| formula | symmetry | method | volume per atom [Å3/atom] | measured |
|---|---|---|---|---|
| ordered Si0.5Ge0.5S2 | C2, No. 5 | HSE | 23 | - |
| AlAs2In2Sb | P-3m1, No. 164 | r²SCAN | 23 | - |
| CdGeMg2O4 | Cm, No. 8 | rev-vdW-DF2 | 13 | - |
| B1 silver fluoride | - | GGA-PBEsol | 15 | volume 14.89 Å³/atom (diffraction) |